| compound | space group | system | experiment | method | remark | result |
|---|---|---|---|---|---|---|
| ZnMgO2 | Pmn21 | - | ZnMgO2 (alloy, P63mc): band gap = 4.5 eV (film) | GW (G0W0 from PBE) | - | computed E_g^dir 3.440 eV |
| Ti2CN | R-3m | - | - | DFT (LDA) | - | density of states within about 0.2 eV of the Fermi energy 0.316 states/eV per atom; Fermi velocity averaged over the Fermi surface 6.187 10⁵ m/s |
| NaAsVO4 | R-3 | - | - | PBE+U | - | cell volume per atom 15 A^3/atom |
| Cd2SSe | - | two-dimensional crystal | - | DFT-PBE | doubtful: the gap is so narrow that the bands may be inverted | m_e* 0.43 m_0 |
| Mo2VN3 | P-3m1 | - | - | revPBE | doubtful: it includes the strain energy of another functional's geometry | energy relative to the P-6m2 ordering -11.56 meV atom⁻¹ |
| MoCrN2 | P4/mmm | - | - | WC | doubtful: it includes the strain energy of another functional's geometry | E_form -0.4 eV atom⁻¹ |
| MgGeN2 | P21/c | - | - | SevenNet-0 (machine-learned potential) | - | E_form -0.6 eV atom⁻¹ |
| Ru4Ge3Sn | R3 | - | - | GW (G0W0 from PBEsol) | doubtful: the step to a band edge, which was taken from another method's bands, may not hold here | computed E_g^dir 0.335 eV |
| Ti4NbN5 | C2/m | - | - | GFN1-xTB (tight binding) | - | bulk modulus 238 GPa |
| B5P2As2Sb | Imm2 | - | - | SevenNet-l3i5+D3(BJ) (machine-learned potential) | - | cell volume per atom 13 A^3/atom |
| Zr5CN4 | R-3m | - | - | DFT-PBE | - | density ρ 7.055 g/cm³; average nearest-neighbor distance 2.300 angstrom; unit-cell parameter a 3.271 angstrom; lattice parameter c 39.95 angstrom; mean distance between the zirconium site and the 6 closest atoms 2.311 angstrom |
| 2H-Ge | - | strained +4.5% in shear between [1-100] and [0001] | - | PET-OMAD-S (machine-learned potential) | - | ΔE vs. the undeformed cell 5.128 meV atom⁻¹; shear component of the stress tensor 1.564 GPa |
| wurtzite AlN | P63mc | - | volume = 10.43 Å³/atom (diffraction) | DFT-PBE | - | cell volume per atom 11 A^3/atom |
| Al4Cu3Ag3La2 | Amm2 | - | - | vdW-DF-C09 | - | density of states within about 0.4 eV of the Fermi energy 0.441 states/eV per atom |
| tetragonal rutile VO2 | - | - | - | DFT (LDA) | - | density of states within about 0.2 eV of the Fermi energy 0.768 states/eV per atom |
| Al3CuNiRu | Amm2 | - | - | DFT-PBEsol | - | E_form -0.5 eV atom⁻¹ |
| Al2GaN3 | P3m1 | +1.5% (10-10) biaxial strain, out-of-plane dimension fixed | - | DFT-PBEsol | - | average nearest-neighbor distance 1.918 angstrom; smallest first-neighbour distance of nitrogen 1.910 angstrom; maximum first-shell N–neighbour separation r_max 1.980 angstrom |
| InF3 | Pm-3m | constrained to the ScF3 lattice | - | r²SCAN+SOC | - | bulk modulus 136 GPa |
| VOTe | Pmn21 | - | - | PET-OMat-S (machine-learned potential) | doubtful: it relaxed to a cell whose proportions differ from the given one's by over 8% | cell volume per atom 22 A^3/atom |
| Hf2Te3S3 | - | two-dimensional crystal | - | DFT-PBE | - | density of states within about 0.2 eV of the Fermi energy 0.189 states/eV per atom |
| Si3Ge5 | P-43m | - | - | GW (G0W0 from PBE) | - | computed E_g^dir 0.961 eV |
| LuYF6 | P2/m | - | - | PBE0 | - | computed E_gap 10.4 eV |
| Ni2NBr | P3m1 | under 20 GPa | - | DFT-PBE | - | density of states within about 0.2 eV of the Fermi energy 0.924 states/eV per atom |
| In2SeS | Pnma | - | - | DFT (LDA) | - | direction-averaged hole mass m_h (harmonic mean) 0.156 m_0 |
| InS | - | two-dimensional crystal, both in-plane lattice constants changed by +1.6% | - | DFT-PBEsol | - | average nearest-neighbor distance 2.528 angstrom; thickness between the outermost atoms 5.087 angstrom; smallest first-neighbour distance of sulfur 2.528 angstrom; maximum first-shell S–neighbour separation r_max 2.528 angstrom |
| Ge3S2Se | P-3m1 | - | - | DFT-PBE | - | min. optical phonon freq. at Γ (imag. as negative) -117.8 cm^-1 |
| Be | P63/mmc | biaxial ε_∥ = -0.8%, (0001) plane | - | PET-MAD-S 1.6 (machine-learned potential) | without LO-TO splitting | maximum zone-center phonon frequency (no LO-TO splitting) 661 cm^-1 |
| NbTa3C4 | Cmmm | - | - | DFT-PBEsol | doubtful: it includes the strain energy of another functional's geometry | E_form -0.7 eV atom⁻¹ |
| Cd4S2SeTe | Cm | +1.5% uniaxial deformation along [010] | - | Stillinger-Weber (force field) | - | ΔE vs. the undeformed cell 1.438 meV atom⁻¹; uniaxial stress (tension positive) 1.103 GPa |
| CoRu2Cu | P-6m2 | - | - | DFT-PBE | - | E_form 0.2 eV atom⁻¹ |
| TiSnBa2O6 | P4/mmm | biaxial ε_∥ = +0.5%, (110) plane | - | DFT-PBEsol | - | ΔE vs. the undeformed cell 0.574 meV atom⁻¹; average in-plane stress (tensile positive) 1.680 GPa |
| orthorhombic CuSrO2 | - | - | - | TPSS | - | density of states within about 0.2 eV of the Fermi energy 0.177 states/eV per atom |